Tc3Co in P63/mmc by DFT (r2SCAN) => bulk modulus B 298 GPa
aragonite calcium carbonate in Pnma by DFT (r2SCAN) => bulk modulus B 77 GPa; vs measured: bulk modulus 65.4 GPa (aragonite, powder, 298 K, high-pressure synchrotron X-ray diffraction)
Sc2GeSe4 in Fd-3m by r2SCAN+rVV10 => bulk modulus B 57 GPa
Zn2GaO3F in P41 by DFT (r2SCAN) => bulk modulus B 158 GPa
PrOsSi in Pnma by DFT (r2SCAN) => bulk modulus B 133 GPa
Hf2ZrCN2 in P63/mmc by DFT (r2SCAN) => bulk modulus B 261 GPa
Ru2AlGeSi in P4/mmm by DFT (r2SCAN) => bulk modulus B 188 GPa
ScNiAs in P63/mmc by DFT (r2SCAN) => bulk modulus B 126 GPa